According to LDA, a (001) film of CoO (about 12 Å thick) (remark: not the ground state) has a work function of 4.88 eV.
According to LAK, Y4O4TeSe (Cmmm) has a hole mass (harmonic mean over directions) of 0.598 m_e.
According to PBEsol, P substituting for Sb in InSb (P3m1) (1 in 18) has a lattice constant a of 4.574 Å, a lattice constant c of 7.531 Å, a mean distance from the doped site to its 4 nearest neighbours of 2.605 Å and a change in volume per atom of -1.726 %.
At the TPSS level, a thin (010)-oriented layer of AlAsGa2Sb2 (~9 Å thick ({100} of the parent tetragonal lattice)) shows an ionization potential of 4.68 eV.
At the PBE level, a neutral Ge vacancy in PbSiGe2 (P-4m2) (32-atom cell, from the pure elements) (remark: doubtful: it includes the strain energy of another functional's geometry) shows a formation energy of 0.39 eV.
At the Stillinger-Weber (force field) level, zinc-blende cadmium selenide (F-43m, no. 216) shows a volume of 27.7 Å³ per atom. As measured, CdSe (P63mc) has a volume of 28.05 Å³/atom (diffraction).
According to PBE, Sn_Si in zinc-blende silicon carbide (on 1 of 16 sublattice sites) (remark: doubtful) has a substitution energy of 2.71 eV.
According to r2SCAN+D3(BJ)-ATM, the (110) tetragonal thorium tetrachloride surface (I41/amd, no. 141) (17.9 Å thick) has an electron affinity of 4.43 eV.
According to PBE+D3(BJ), a two-dimensional crystal of rhombohedral gallium germanium telluride (R-3m, no. 166) (layer count 2) has a computed band gap of 0.52 eV.
According to PBEsol, the (100) monoclinic ordered W0.5Mo0.5 surface (C2/m, no. 12) (4.4 Å thick) has a density of states within about 0.2 eV of the Fermi level of 1.060 states/eV per atom.
At the SCAN level, Pd_Pt (5-fold site) in orthorhombic MoPt2Si3 (Pmc21, no. 26) (with 25% palladium) shows a density of states within about 0.4 eV of the Fermi level of 0.192 states/eV per atom.
According to PBEsol, the (0001) surface of Pt2Si3 (P63/mmc) (6.0 Å film) has a surface energy of 1.34 J/m².